DFT results

β-P₂W, -1% biaxial strain in the (001) plane / HSE06 / average volume per atom 14.3 Å3/atom [experiment: unstrained P2W (Cmc21): volume 14.64 Å³/atom (diffraction)]
BaAu2Si (space group Pmmn) / mBEEF / average volume per atom 24.9 Å3/atom
Cl₂LiO₄Sb₃ (space group Amm2) / r2SCAN / average volume per atom 16.5 Å3/atom
Au₂MgSc (space group P4/mmm) / MS-B86bl / average volume per atom 18.6 Å3/atom
Mg2Sc6BO (space group Fm-3m) / WC / average volume per atom 19.2 Å3/atom
IrMgTaZn (space group F4̄3m) / r2SCAN / average volume per atom 15.5 Å3/atom
Ge₅Si₂Sn (space group Amm2) / r2SCAN+SOC / average volume per atom 23.5 Å3/atom
chalcopyrite CdP₂Si, +1.5% uniaxial strain along [100] / LDA / average volume per atom 20.5 Å3/atom
hexagonal-diamond Ge (space group P6₃/mmc) / PBEsol / average volume per atom 22.8 Å3/atom [experiment: Ge (Fd-3m): volume 22.64 Å³/atom (298 K, diffraction)]
CuCd2GaTe4 (space group I-42m) / optB88-vdW / average volume per atom 31.9 Å3/atom
Mg₄O₅Zn (space group I4/m), +1.5% biaxial strain in the (100) plane / LDA / average volume per atom 9.4 Å3/atom
Mg₂O₄Ti (space group P3̄m1) / PBEsol / average volume per atom 11.3 Å3/atom
Au₂BaGaGe (space group I4̄m2) / rev-vdW-DF2 / average volume per atom 23.7 Å3/atom
MoSi2-type AlAu₂ / PBEsol / average volume per atom 16.1 Å3/atom
GeS₂Se₆Sn₃ (space group P3m1) / SevenNet-0+D3(BJ) (machine-learned potential) / average volume per atom 24.1 Å3/atom
ZnCd3SSe2Te (space group Cm), +2% uniaxial strain along [010] / r2SCAN / average volume per atom 27.9 Å3/atom
SeTe₂ (space group P6₃mc) / BEEF-vdW / average volume per atom 32.5 Å3/atom
Hf3N (space group P6322) / LDA / average volume per atom 16.5 Å3/atom
Sr3Al2As4 (space group C2/c), +1.5% biaxial strain in the (100) plane / PET-OMat-S (machine-learned potential) / average volume per atom 28.0 Å3/atom
CuNb (space group P4/mmm) / PBEsol / average volume per atom 14.5 Å3/atom
Al₂S₄Sr (space group I422), +0.8% biaxial strain in the (110) plane / PBEsol / average volume per atom 23.0 Å3/atom
LaPt2Ga (space group R-3m) / PBEsol / average volume per atom 20.3 Å3/atom
AlLiPdZr (space group F4̄3m) / PBEsol / average volume per atom 15.6 Å3/atom
NiTi₂W (space group P4/mmm) / HSEsol / average volume per atom 14.3 Å3/atom